Calculated properties

compound & space group & case & theory & remark & result & observed \\
\hline
InAlPSb & P222₁ & arsenic incorporated on the antimony sublattice, As doping level: 25% & WC & - & calculated widest gap near the Fermi level 0.239 eV; calculated gap between filled and empty levels 0.239 eV & - \\
Rb2Ba3Cu2Sb2S10 & P-1 & - & HISS & - & calculated widest gap near the Fermi level 2.935 eV; calculated gap between filled and empty levels 2.935 eV & - \\
zircon-type ScVO₄ & I4₁/amd & - & PBEsol+U & - & calculated widest gap near the Fermi level 2.950 eV; calculated gap between filled and empty levels 2.950 eV & optical gap 3.49 eV (77 K, lowest band of the luminescence excitation spectrum) \\
chalcopyrite AgAlSe₂ & - & titanium incorporated on the aluminum sublattice, 1/10 substitution & DFT-PBEsol & - & calculated widest gap near the Fermi level 1.157 eV; calculated gap between filled and empty levels 0.000 eV & undoped AgAlSe2 (I-42d): band gap 2.7 eV (powder, diffuse reflectance) \\
MgY2HfO6 & R3 & neutral Hf interstitial, 40-atom cell & DFT-HSE06 & - & calculated widest gap near the Fermi level 4.146 eV; calculated gap between filled and empty levels 1.028 eV & - \\
Zn₆S₃SeTe₂ & P1 & - & DFT-PBEsol & - & calculated widest gap near the Fermi level 0.814 eV; calculated gap between filled and empty levels 0.814 eV & - \\
KGeTe₃ & P1̄ & barium incorporated on the potassium sublattice, 1/6 substitution & rev-vdW-DF2 & - & calculated widest gap near the Fermi level 0.668 eV; calculated gap between filled and empty levels 0.000 eV & - \\
Ag2SnSe3 & Fdd2 & - & DFT-PBEsol & - & calculated widest gap near the Fermi level 0.378 eV & Ag2SnSe3 (phase not stated): band gap 0.81 eV (293 K, photoelectric gap, photoconductivity) \\
KVS2O8 & R-3 & F substituting for O (4-fold site), 1 in 32 & LC-ωPBE & doubtful & calculated widest gap near the Fermi level 4.370 eV & - \\
cubic BaSnO₃ & - & zinc incorporated on the tin sublattice, 1/8 substitution & DFT-PBEsol & - & calculated widest gap near the Fermi level 1.351 eV; calculated gap between filled and empty levels 0.000 eV & undoped BaSnO3 (perovskite, Pm-3m): band gap 3.1 eV \\
ZrI₄ & C2/c & - & rVV10 & - & calculated widest gap near the Fermi level 1.597 eV; calculated gap between filled and empty levels 1.597 eV & - \\
stannite Cu₂HgSnSe₄ & - & zinc incorporated on the copper sublattice, 1/8 substitution & DFT-HSE06 & - & calculated widest gap near the Fermi level 0.227 eV; calculated gap between filled and empty levels 0.000 eV & undoped Cu2HgSnSe4 (tetragonal, I-42m): band gap 0.17 eV \\
VNCl₄ & P1̄ & - & optB88-vdW & - & calculated widest gap near the Fermi level 1.194 eV; calculated gap between filled and empty levels 1.194 eV & - \\
La₆UO₁₂ & R3̄ & - & DFT-PBEsol & - & calculated widest gap near the Fermi level 2.033 eV; calculated gap between filled and empty levels 2.033 eV & - \\
CuI2O6 & P21 & N substituting for O (site 3 of 6), 1 in 24 & HISS & doubtful & calculated widest gap near the Fermi level 3.522 eV & - \\
eulytine (Bi₄Si₃O₁₂) & - & magnesium incorporated on the bismuth sublattice, 1/8 substitution & DFT-PBEsol & doubtful: the moment doesn't fit the electron count, so bands are partly filled on this k-mesh & calculated widest gap near the Fermi level 4.062 eV; calculated gap between filled and empty levels 0.000 eV & undoped Bi4Si3O12 (I-43d): optical gap 4.35 eV (single crystal, transmission cut-off wavelength) \\